DFT results

When lithium hydrosulfide (Pmc2<sub>1</sub>) is calculated with r2SCAN, the calculated smallest direct gap is 3.920 eV.
When CdSn<sub>2</sub>MgO<sub>4</sub> (P4mm) is calculated with rev-vdW-DF2, the calculated smallest direct gap is 1.039 eV.
We ran PW91 on Tl<sub>12</sub>NFBr<sub>8</sub> (P4/m) (+3% shear strain between [001] and [100]) and found that its calculated smallest direct gap is 1.045 eV.
We ran AM05 on LAO (Imma) (+2.25% shear strain between [100] and [010]) and found that its calculated smallest direct gap is 3.817 eV. Experimentally, unstrained LaAlO3 (R-3c) has a band gap of 5.6 eV (single crystal, optical measurement).
When Sr<sub>2</sub>ZrTiO<sub>6</sub> (Fm-3m) is calculated with HSEsol, the calculated smallest direct gap is 3.813 eV.
We ran GW (G0W0@PBE) on 3C-silicon carbide (+0.5% biaxial strain in the (001) plane) and found that its calculated smallest direct gap is 5.567 eV. In the lab, unstrained SiC (cubic, F-43m) shows a smallest direct gap of 6.0 eV (300 K).
When InGa3S4 (P3m1) is calculated with PBE+D2, the calculated smallest direct gap is 1.203 eV.
When cubic rubidium lead bromide (Pm-3m) (on the lattice of CsPbBr3) is calculated with GW (G0W0@PBE), the calculated smallest direct gap is 2.484 eV.
When CsSnBrI2 perovskite (P4/mmm) (+1.5% biaxial strain in the (001) plane, other dimensions held) is calculated with rev-vdW-DF2, the calculated smallest direct gap is 0.591 eV. Experiment gives CsSnBrI2 (alloy, Pm-3m) a band gap of 1.41 eV (film, 295 K, diffuse reflectance).
When hafnia (P4<sub>2</sub>/nmc) (-1.2% biaxial strain in the (100) plane) is calculated with HSE06@PBE, the calculated smallest direct gap is 6.548 eV. When unstrained HfO2 (phase not stated) is measured, the smallest direct gap is 5.9 eV.
We ran HSE06@PBE on SnGeO4 (C2/m) and found that its calculated smallest direct gap is 4.018 eV.
We ran HSE06 on KTaS3 (R3m) (at 2 GPa) and found that its calculated smallest direct gap is 2.174 eV.
When ScCu<sub>2</sub>InO<sub>4</sub> (C2/m) (-1.5% biaxial strain in the (010) plane) is calculated with LDA, the calculated smallest direct gap is 1.279 eV.
We ran HSE06 on zirconium silicate (C2/m) and found that its calculated smallest direct gap is 6.085 eV.
We ran PBE0@PBE on AlB<sub>5</sub>N<sub>6</sub> (Amm2) and found that its calculated smallest direct gap is 5.439 eV.
We ran HSE06@PBE on ordered W<sub>0.5</sub>Mo<sub>0.5</sub>O<sub>3</sub> (P4/n) (+1% biaxial strain in the (001) plane) and found that its calculated smallest direct gap is 1.867 eV.
When Y<sub>2</sub>ScNbO<sub>7</sub> (Cm) (-1.2% biaxial strain in the (010) plane) is calculated with PBE, the calculated smallest direct gap is 4.252 eV.
We ran SCAN on CaMgH<sub>4</sub> (P2<sub>1</sub>/m) (-2.25% biaxial strain in the (010) plane) and found that its calculated smallest direct gap is 3.504 eV.
When hafnium germanate (Cmmm) (-2.4% biaxial strain in the (010) plane) is calculated with GW (G0W0@LDA), the calculated smallest direct gap is 4.024 eV.
When GaAlO<sub>3</sub> (Cm) (-4.5% biaxial strain in the (001) plane) is calculated with HSE06@PBE, the calculated smallest direct gap is 5.511 eV. In the lab, GaAlO3 (alloy, R-3c) shows a band gap of 6.45 eV (film, XPS energy-loss onset).
We ran GW (G0W0@PBE) on rock-salt NaBr (Fm-3m) (+1% uniaxial strain along [001]) and found that its calculated smallest direct gap is 6.403 eV. In the lab, unstrained NaBr (Fm-3m) shows a band gap of 7.1 eV.
We ran r2SCAN on Ag2CO3 (C2/m) (at 7.5 GPa) and found that its calculated smallest direct gap is 0.714 eV.
When wurtzite aluminum antimonide is calculated with GW (G0W0@PBEsol), the calculated smallest direct gap is 1.626 eV. Experimentally, AlSb (F-43m) has a smallest direct gap of 2.2 eV (Gamma-point gap).
We ran GW (G0W0@PBE) on GaBP<sub>2</sub> (P-4m2) and found that its calculated smallest direct gap is 1.585 eV.